Computed values

BKS (force field) predicts that SiO2 in I41/amd, no. 141 (remark: without LO-TO splitting) has an ω_max(Γ) of 1014 cm^-1. When SiO2 (rutile (stishovite), P42/mnm) is measured, the highest zone-centre phonon is 967 cm⁻¹ (Raman scattering).

r²SCAN predicts that Ca2BiTaO6 (calcium bismuth tantalum oxide) in I4/m, no. 87 (at 8 GPa) has a m_e* of 0.71 m0.

PET-MAD-S 1.6+D3(BJ) (machine-learned potential) gives WMoS3Se in Cm (-1% biaxial strain in the (100) plane) a volume per atom of 18.2 Å3/atom.

GFN1-xTB (tight binding) gives Sn3Ge5 (tin germanide) in P3m1, no. 156 (+1% biaxial strain in the (0001) plane, other dimensions held) an E_strain of 2.440 meV/atom and an average in-plane normal stress (+ tensile, − compressive) of 1.384 GPa.

MACE-MPA-0 (machine-learned potential) predicts that Nb7MoN8 (niobium molybdenum nitride) in Pmm2, no. 25 (+1.6% biaxial strain in the (010) plane) has a volume per atom of 11.1 Å3/atom.

LDA gives Pb6SnSe7 (lead tin selenide) in I4/mmm, no. 139 (remark: doubtful: it includes the strain energy of another functional's geometry) a formation energy per atom of -0.45 eV/atom.

GFN1-xTB (tight binding) gives SnSiGe2 in P-4m2, no. 115 a volume per atom of 25.2 Å3/atom.

PBEsol gives LaYO3 in P3m1 a ρ_calc of 6.246 g/cc, an average nearest-neighbour interatomic distance of 2.309 Å, a lattice parameter a of 3.782 Å, a cell length c of 5.919 Å and an avg. NN distance at the Y site (4 neighbors) of 2.221 Å.

PET-OMat-S (machine-learned potential) gives InAlNSb in P3m1, no. 156 (-1% uniaxial strain along [0001]) an E_strain of 0.757 meV/atom and a uniaxial stress σ (positive in tension) of -1.099 GPa.

PBEsol gives Sr2TiRuO6 in I4/m a D(E) averaged from about 0.2 eV below to about 0.2 eV above E_F of 0.602 states/eV per atom, a largest local spin magnetic moment μ_spin of 0.001 Bohr magnetons and a spin polarisation in the vicinity of the Fermi level of -63.88 %.

PBEsol predicts that α-CdSO4 has a lattice parameter a of 6.519 Å, a cell parameter along the b axis of 4.737 Å, a cell length c of 4.768 Å, a ρ_calc of 4.702 g/cc and an average nearest-neighbour interatomic distance of 1.612 Å. Experiment gives CdSO4 (Pmn21) a = 6.558, b = 4.698, c = 4.719 Å (diffraction, on the paper's own axes) and a density of 4.69 g/cm³ (orthorhombic, 298 K).

PBEsol predicts that LaBiAl2O6 (lanthanum bismuth aluminum oxide) in P-3m1, no. 164 (on the lattice of LaYAl2O6) has a direction-averaged hole mass m_h (harmonic mean) of 1.923 m0.